Simulation summary

1. C9H9ClN2O2 (space group P-1), +2.4% biaxial strain in the (001) plane, other dimensions held: DFT (LDA) (remark: doubtful) electron effective mass 2.97 electron masses
2. monoclinic SiSSe (space group P21/c), +2% uniaxial strain along [001], other dimensions held: HSE06+D3 theoretical band gap 3.86 eV
3. Mn2Co3 (space group R-3m): DFT (r2SCAN) density of states within about 0.2 eV of the Fermi level 0.446 states/eV per atom, spin polarisation near the Fermi level -28.55 %, largest spin moment on one atom 3.488 μB
4. trigonal TiCo2NiSi5 (space group P3m1): RPA@r2SCAN formation energy -0.36 eV per atom
5. MgZnGeO4 (space group Cm): hybrid DFT (HSE06) theoretical smallest direct gap 3.820 eV, median energy of the optical transitions 11.83 eV
6. TiW2Al2 (space group P4/mbm): HSE12 density of states within about 0.2 eV of the Fermi level 0.154 states/eV per atom
7. rhombohedral SiNH6F (space group R3m), at 2 GPa: MACE-MPA-0+D3(BJ) (machine-learned potential) volume 9.4 Å³ per atom
8. tetragonal BaVSe2H (space group P4/mmm): DFT (PBEsol) (remark: not the ground state) formation energy -0.91 eV per atom
9. cubic strontium nitride hydride (space group Fd-3m): DFT (r2SCAN) electron effective mass 0.72 electron masses
10. orthorhombic CdHg3STe3 (space group Pmm2): Stillinger-Weber (force field) volume 31.3 Å³ per atom
11. cubic Hf3Pt (space group Pm-3n): hybrid DFT (HSE06) formation energy -0.55 eV per atom
12. tetragonal calcium plumbate (space group I4/mmm): DD-RSH-CAM theoretical smallest direct gap 4.396 eV
13. tetragonal Cd2TeSO8 (space group P-4m2): DD-PBE0 theoretical smallest direct gap 6.733 eV
14. orthorhombic CaCoNiSi2 (space group Imma): SevenNet-0 (machine-learned potential) transverse speed of sound in a polycrystal 3.010 km/s, elastic Debye temperature 405.7 K
15. orthorhombic IrAsTe (space group Pmn21): WC (remark: doubtful: it includes the strain energy of another functional's geometry) formation energy -0.42 eV per atom
16. cubic CaIn3 (space group Pm-3m): DFT (PBEsol) lowest optical phonon at the zone centre (negative if imaginary) 77.25 cm⁻¹
17. vacancy-ordered double perovskite Rb2PdBr6 (space group Fm-3m): HSE12 theoretical band gap 1.56 eV
18. tetragonal Y3Ta2N5O2 (space group I4/mmm), at 15 GPa: rMS-RPBEl hole mass (harmonic mean over directions) 0.182 m_e
19. monoclinic Co5Cu (space group P2/m), +3% biaxial strain in the (010) plane, other dimensions held: DFT (PBEsol) mean distance to the nearest neighbour 2.453 Å, shortest distance from Co to its first shell of neighbours 2.453 Å, longest distance from Co to its first shell of neighbours 2.561 Å
20. trigonal Hf3RuCo2 (space group P-3m1): PET-OMat-S (machine-learned potential) volume 16.3 Å³ per atom
21. trigonal GeSb4STe6 (space group P-3m1): r2SCAN+rVV10 (remark: doubtful: the gap is so narrow that the bands may be inverted) electron effective mass 0.12 electron masses
22. tetragonal BaZnIn6 (space group P4/mmm): HISS+SOC theoretical band gap 0.00 eV
23. HfZr2C2 (space group Immm): r2SCAN+rVV10 density of states within about 0.2 eV of the Fermi level 0.420 states/eV per atom
24. hexagonal Ti4AuAsO2 (space group P-6m2): revTPSS density of states within about 0.2 eV of the Fermi level 0.463 states/eV per atom
25. magnesium metasilicate post-perovskite (space group Cmcm), -2% biaxial strain in the (001) plane: PET-OMAD-S (machine-learned potential) energy relative to the unstrained cell 10.72 meV/atom, mean in-plane stress, positive in tension -10.90 GPa
26. tetragonal Sn2ZrPbO6 (space group P4mm): MACE-MPA-0+D3(BJ) (machine-learned potential) volume 14.4 Å³ per atom
27. tetragonal Pd4Si (space group P4/nmm): DFT (r2SCAN) density of states within about 0.2 eV of the Fermi level 0.366 states/eV per atom
28. tetragonal TiCoIrAg (space group P4222): r2SCAN+rVV10 (remark: doubtful) theoretical band gap 0.00 eV
29. Fe2S3N (space group C2/m), C2/m order with 0% unlike pairs: r2SCAN+rVV10 theoretical band gap 0.00 eV
30. CoNiAg2 (space group P-6m2): DFT (r2SCAN) (remark: doubtful: two programs disagree under PBEsol) formation energy 0.38 eV per atom
31. tetragonal calcium metaborate (space group I4/m): r2SCAN+D3(BJ) volume 9.6 Å³ per atom; vs measured: CaB2O4 (Pccn): volume = 10.35 Å³/atom (diffraction)
32. Ta5Mn4Ni (space group P4/mmm), at 16 GPa: PET-OMat-S (machine-learned potential) volume 13.5 Å³ per atom